Simulation summary

* BiF3 (Cmcm, #63): DFT-r2SCAN V/N 13.6 Å³/atom; vs experiment: BiF3 (Fm-3m): volume 12.10 Å³/atom (295 K, diffraction)
* NiMnTe4 (P2/m, #10): PBEsol+DMFT largest persistent d-electron local moment in the paramagnet 3.335 Bohr magnetons, max. d-shell μ_inst 3.530 Bohr magnetons
* W2V3Nb (P3m1, #156): TPSS electronic density of states near the Fermi level (within about 0.4 eV) 1.151 states/eV per atom
* K2CsAsO4 (I-42m, #121), at 5 GPa: HSE06+BSE exciton binding energy (lowest direct state) 1.374 eV, n at 589 nm including e–h interaction 1.735
* PbZnTi2 (P4/mmm, #123): DFT-HSE06 E_form -0.12 eV atom⁻¹
* InAlLa2Sr4O2 (I4/mmm, #139): DFT-HSE06 electronic density of states near the Fermi level (within about 0.2 eV) 0.127 states/eV per atom, shear modulus (VRH average) 38.49 GPa, E_VRH 92.73 GPa, elastic stiffness coefficient c11 99.36 GPa, elastic stiffness coefficient c12 20.05 GPa, elastic stiffness coefficient c13 33.63 GPa
* Pb3SnS2Se2 (R-3m): DFT-PBEsol V/N 26.4 Å³/atom
* AlSr2O4 (I4/mmm, #139): DFT (LDA) V/N 12.3 Å³/atom
* HgSiTe (Pmmn, #59), on the lattice of HgSiSe: DFT-HSE06 (remark: doubtful: it relaxed to a cell whose proportions differ from the given one's by over 8%) electronic density of states near the Fermi level (within about 0.2 eV) 0.181 states/eV per atom
* HgS (P63mc, #186): DFT-HSE06 calculated E_gap 0.42 eV; vs experiment: HgS (trigonal): band gap 2.0 eV (approximate value)
* Cu2RhPt (Cmmm, #65): optB86b-vdW calculated E_gap 0.00 eV
* MoTa4VC6 (P-3m1, #164): r²SCAN+D3(BJ)-ATM E_form -0.56 eV atom⁻¹
* GaPt2Sc (P63/mmc, #194): DFT-r2SCAN mass per unit volume 12.29 g cm⁻³, mean NN distance 2.641 Å, lattice parameter a 4.260 Å, length of lattice vector c 8.678 Å, average of the 8 shortest interatomic distances from the Sc site 2.857 Å
* PtAl3Mo2W2 (Cmm2, #35): HISS+SOC electronic density of states near the Fermi level (within about 0.2 eV) 0.370 states/eV per atom
* RuLuLiH6 (F-43m, #216): r²SCAN+D3(BJ)-ATM V/N 8.3 Å³/atom
* Pt2AgAu (P2/m), -1% biaxial strain in the (001) plane: DFT-HSE06 minimum optical phonon frequency ω_min at the Γ point (imaginary modes negative) 60.97 cm^-1
* Mo6NbTa (P4/mmm, #123), +1% biaxial strain in the (100) plane: DFT-PBEsol electronic density of states near the Fermi level (within about 0.2 eV) 0.484 states/eV per atom, energy relative to the unstrained structure 3.853 meV/atom, average in-plane normal stress (+ tensile, − compressive) 3.992 GPa
* Zn2PdLaCa (Imm2, #44): DFT-HSE06 V/N 23.1 Å³/atom
* Ga3P2As (I-4m2, #119): GFN1-xTB (tight binding) V/N 23.0 Å³/atom
* Al5PtCo4 (P4/mmm, #123), +3.38% shear strain between [110] and [001]: MACE-MPA-0 (machine-learned potential) minimum optical phonon frequency ω_min at the Γ point (imaginary modes negative) 65.99 cm^-1
* Mg4BeSe5 (I-4, #82), on the lattice of BeCd4Se5: DFT-r2SCAN static relative permittivity 7.7
* PtAg5 (Pmmm, #47): DFT-r2SCAN minimum optical phonon frequency ω_min at the Γ point (imaginary modes negative) 45.19 cm^-1
* Be2SnGeP4 (I-4): DFT-HSE06 calculated E_gap 1.65 eV
* RhMoHfTa (P4mm, #99), on the lattice of TaNbMoRh: vdW-DF3-opt2 electronic density of states near the Fermi level (within about 0.2 eV) 0.497 states/eV per atom
* In4AlP4As (Imm2), -1.5% biaxial strain in the (010) plane: DFT-PBEsol (remark: without LO-TO splitting) highest-frequency Γ mode without LO–TO splitting 408 cm^-1
* CaCu2SiS2Se2 (Fmm2): DFT-PBEsol (remark: doubtful: it relaxed to a cell whose proportions differ from the given one's by over 8%) shear sound speed (polycrystalline) 2.298 km s⁻¹, Debye temperature derived from elastic moduli 280.4 K
* LuSbO4 (P2/c): DFT-PBEsol compression modulus 103 GPa
* InMnGaF6 (P312), +1.5% biaxial strain in the (0001) plane: PBEsol0 calculated E_gap 5.07 eV
* Hg3AsClI2 (Pm, #6): B3PW91 calculated direct band gap 1.301 eV
* GaYO2S (P4mm, #99): DFT-PBEsol minimum optical phonon frequency ω_min at the Γ point (imaginary modes negative) 157.5 cm^-1
* Ga3Au3S3Te2Se (P31m, #157): r²SCAN+D3(BJ) V/N 24.0 Å³/atom
* V2ZrN3 (P4/mmm, #123), on the lattice of ZrTi2N3: DFT (LDA) total magnetic moment per atom 0.08 Bohr magnetons per atom